Task: estimate the r2SCAN result for AgTlCoCl4 [#82] (UUD spin structure).
Answer: net moment 0.14 μB per atom

Q: What does evGW@r²SCAN give for In3GaPAs3 [#8] (+1% equibiaxial strain in (001))?
A: The computed band gap is 0.51 eV.

Task: estimate the r2SCAN result for ZrCoNiCu [Pmmm] (on the lattice of TiCoNiCu).
Answer: net moment 0.00 μB per atom

When YFeO3 (Pnma) is measured, the volume is 11.19 Å³/atom (diffraction).
Q: What does MACE-MPA-0 (machine-learned potential) give for YFeO3 [#99] (remark: not the ground state)?
A: The volume is 13.5 Å³ per atom.

Task: estimate the vdW-DF3-opt2 result for Ca2Pt2Hg [#71].
Answer: energy of formation -0.83 eV per atom

Task: estimate the M06 result for CSe2 [#136].
Answer: computed band gap 3.87 eV

Task: estimate the HSE12 result for Au6In5Bi [#155] (+4.5% strain along [1-100], no Poisson relaxation).
Answer: density of states within about 0.4 eV of the Fermi level 0.311 states/eV per atom, energy relative to the unstrained cell 13.29 meV/atom and uniaxial stress, positive in tension 4.094 GPa

Q: What does MACE-MPA-0 (machine-learned potential) give for TiPdSi [#186] (remark: doubtful: it relaxed to a cell whose proportions differ from the given one's by over 8%; without LO-TO splitting)?
A: The top optical phonon is 347 cm⁻¹.

Task: estimate the HSE06 result for HfAuAg4 [F-43m] (on the lattice of HfAuCu4).
Answer: computed band gap 0.00 eV

Q: What does HSE06 give for CaPbSeS [P4mm]?
A: The mean electron mass is 0.16 electron masses.

Q: What does MS-PBEl give for Y5S6 [#12] (under +2.25% shear between [010] and [001])?
A: The density of states within about 0.4 eV of the Fermi level is 0.350 states/eV per atom.

Q: What does r2SCAN give for Sc4GaC2Bi [#187]?
A: The density of states within about 0.2 eV of the Fermi level is 0.276 states/eV per atom, the shear modulus (Hill average) is 60.85 GPa, the Young's modulus (Hill average) is 150.6 GPa, the elastic constant C11 is 197.8 GPa, the elastic constant C12 is 65.90 GPa and the elastic constant C13 is 39.83 GPa.

Task: estimate the HSE06 result for CuCr4AlSe8 [F-43m].
Answer: net moment 0.86 μB per atom

Q: What does WC give for Ni3GaC [Pm-3m]?
A: The density of states within about 0.2 eV of the Fermi level is 0.455 states/eV per atom.

Experimentally, UCuP2 (I4/mmm) has a = 3.803 Å (tabulated in-plane U-U distance). Experimentally, UCuP2 (tetragonal) has a density of 9.01 g/cm³.
Task: estimate the PBEsol result for UCuP2 [#139].
Answer: lattice constant a 3.722 Å, lattice constant c 18.19 Å, density 9.578 g/cm³, mean distance to the nearest neighbour 2.534 Å, shortest distance from Cu to its first shell of neighbours 2.389 Å and longest distance from Cu to its first shell of neighbours 2.632 Å

Q: What does HSE06+D3 give for C10H12As2O4 [#2]?
A: The mean electron mass is 1.63 electron masses.

Task: estimate the r2SCAN result for Co2Al3 [P-3m1] (+1% biaxial strain in the (11-20) plane).
Answer: lattice constant a 4.011 Å, lattice constant c 4.882 Å, density 4.894 g/cm³, mean distance to the nearest neighbour 2.410 Å, shortest distance from Co to its first shell of neighbours 2.401 Å and longest distance from Co to its first shell of neighbours 2.714 Å

Task: estimate the PBEsol result for MgMn2GeO6 [R3] (on the lattice of MgMn2SnO6).
Answer: net moment 0.80 μB per atom

Q: What does HSE06 give for Al2GeS [#122] (at 4 GPa)?
A: The computed band gap is 1.67 eV.

Q: What does SOGGA give for CoAg4Cu5 [#156]?
A: The net moment is 0.17 μB per atom.

Task: estimate the HSE12s+SOC result for MgScIr4 [#216] (-0.5% axial strain in the [111] direction).
Answer: computed band gap 0.00 eV

Q: What does r2SCAN give for Sr5CaLi4 [#123]?
A: The energy of formation is 0.01 eV per atom.

In the lab, CdTiO3 (Pnma) shows a density of 6.5 g/cm³ (orthorhombic, 298 K) and a = 5.422, b = 7.62, c = 5.307 Å (295 K, neutron powder diffraction, on the paper's own axes).
Q: What does r2SCAN give for perovskite CdTiO3 [#62]?
A: The density is 6.255 g/cm³, the mean distance to the nearest neighbour is 2.028 Å, the lattice constant a is 5.438 Å, the lattice constant b is 7.641 Å, the lattice constant c is 5.322 Å and the mean distance from the Ti site to its 6 nearest neighbours is 1.971 Å.

Task: estimate the optB86b-vdW result for Zr2Co2Li [Immm] (remark: doubtful: the average over energy may be far from the value at the Fermi level itself, and can even change the other way).
Answer: density of states within about 0.2 eV of the Fermi level 0.800 states/eV per atom